First-principles data

We ran MACE-MPA-0 (machine-learned potential) on Ti2WRu [P4/mmm] (remark: without LO-TO splitting) and found that its maximum zone-center phonon frequency (no LO-TO splitting) is 278 cm-1.
We ran MACE-MPA-0 (machine-learned potential) on a (10-10)-oriented Ca4Pt3Ag surface [R-3m] (slab thickness = 5.7 Å) (remark: doubtful: the cells may differ in a second way, such as a distortion that only some of them made, so their differences needn't come from the stated change) and found that its specific surface energy is 0.73 J m⁻².
When Hg substituting for Ga in Ga2MnWO8 [Cmmm] (1 in 8) is calculated with DFT-HSE06 (remark: doubtful), the calculated largest eigenvalue gap in the neighborhood of the Fermi level is 1.357 eV, the calculated HOMO-LUMO gap is 1.357 eV and the total spin moment ms of the cell is 11 Bohr magnetons.
We ran DFT (LDA) on BaMnP2S8 [P-3] and found that its average electron effective mass is 0.57 m_e.
When a (100)-oriented GeO2 surface [Pna21] (slab thickness = 5.2 Å) is calculated with DFT-r2SCAN, the valence band maximum below the vacuum level is 8.42 eV.
We ran DFT-r2SCAN on iron-site arsenic (site 2 of 2) in 6H-BaFeO3 (1 of 6 replaced) and found that its DOS within ~0.4 eV of EF is 0.197 states/eV per atom, its spin polarization near the Fermi level is -93.61 %, its total spin moment ms of the cell is 17 Bohr magnetons and its largest atomic spin magnetic moment is 3.848 Bohr magnetons.
We ran MACE-MPA-0 (machine-learned potential) on Ga4Al3P3Sb4 [R3m] and found that its elastic modulus C44 is 26.51 GPa, its ν (Hill average) is 0.291 and its Vickers hardness predicted by an empirical model is 4.325 GPa.
We ran DFT-PBEsol on selenium-site bismuth in KAcSeTe [R3m] (1 of 7 replaced) and found that its total spin moment ms of the cell is 0.999 Bohr magnetons and its largest atomic spin magnetic moment is 0.298 Bohr magnetons.
When In3LaY2Ga3 [Amm2] is calculated with DFT-PBEsol, the DOS within ~0.4 eV of EF is 0.572 states/eV per atom and the excess enthalpy over a mechanical mixture of P-62m InYGa and P-62m InLaGa is 4.429 meV/atom.
In experiments on LaNbO4 (C2/c), the optical gap is 4.35 eV (from a fit that allows for excitons, at an unstated temperature, by diffuse reflectance, on a powder). When a neutral oxygen-site vacancy (site 1 of 4) in LaNbO4 [P21] (calculated in a cell of 24 atoms) is calculated with RS-DDH, the calculated largest eigenvalue gap in the neighborhood of the Fermi level is 3.248 eV and the calculated HOMO-LUMO gap is 1.369 eV.
When CaY4Pt5 [P4/mmm] is calculated with PET-OMAD-S (machine-learned potential) (remark: without LO-TO splitting), the maximum zone-center phonon frequency (no LO-TO splitting) is 222 cm-1.
When a neutral Be vacancy in BeZnTe2 [P-4m2] (32-atom cell) is calculated with r2SCAN+D3(BJ) (remark: doubtful: the moment doesn't fit the electron count, so bands are partly filled on this k-mesh), the total spin moment ms of the cell is 0.889 Bohr magnetons and the largest atomic spin magnetic moment is 0.072 Bohr magnetons.
We ran DFT-PBEsol on the (10-10) surface of Ti6CuTe2 [P-62m] (12.2 Å film) and found that its DOS within ~0.2 eV of EF is 1.447 states/eV per atom.
We ran DFT-PBEsol on cobalt-site aluminum in CoPt3 [Pm-3m] (1 of 8 replaced) and found that its ΔE_sub is -2.34 eV.
We ran r2SCAN+rVV10 on antimony-site tin in CoNi2Sb [P4/mmm] (doped with 25% tin) and found that its DOS within ~0.4 eV of EF is 0.866 states/eV per atom.
We ran TM on Si substituting for Se (site 2 of 2) in NbSe2 [P63/mmc] (1 in 32) and found that its DOS within ~0.4 eV of EF is 0.572 states/eV per atom.
We ran DFT-r2SCAN on Rh8Pt [I4/mmm] and found that its a-axis lattice constant is 8.097 Å, its cell length c is 3.813 Å, its calculated density is 13.53 g/cm^3, its average distance from each atom to its closest neighbor is 2.670 Å and its minimum interatomic distance is 2.664 Å.
When Ta4VMo [P4/mmm] is calculated with DFT-r2SCAN, the a-axis lattice constant is 3.217 Å, the cell length c is 9.748 Å, the calculated density is 14.33 g/cm^3, the average distance from each atom to its closest neighbor is 2.752 Å and the minimum interatomic distance is 2.737 Å.
We ran DFT-r2SCAN on zinc-site lithium in MgZnSn [Cmc21] (1 of 8 replaced) and found that its ΔE_sub is -0.54 eV.
When niobium-site chromium in Nb2MoCo [Fm-3m] (1 of 16 replaced) is calculated with PET-OMat-S (machine-learned potential), the ΔE_sub is 0.78 eV.
When NiAgCu2 [R3m] is calculated with MACE-MPA-0 (machine-learned potential) (remark: without LO-TO splitting), the maximum zone-center phonon frequency (no LO-TO splitting) is 251 cm-1.
When Os substituting for Ru in YRu4P2 [P42/mnm] (1 in 16) is calculated with DFT-PBEsol, the ΔE_sub is 0.42 eV.
We ran DFT-PBEsol on Ba2Pd6GaAs [R-3m] and found that its elastic modulus C33 is 114.7 GPa, its elastic modulus C44 is 16.63 GPa, its ν (Hill average) is 0.385, its longitudinal acoustic velocity (polycrystalline average) is 3.858 km s⁻¹, its transverse wave speed cT in a polycrystalline solid is 1.667 km s⁻¹ and its elastic Debye temperature θD is 202.2 K.
When nitrogen-site phosphorus (next to 2 Si and 2 Sn) in Sn3GeSi2N8 [R3m] (1 of 16 replaced) is calculated with DFT-PBEsol, the ΔE_sub is 2.48 eV.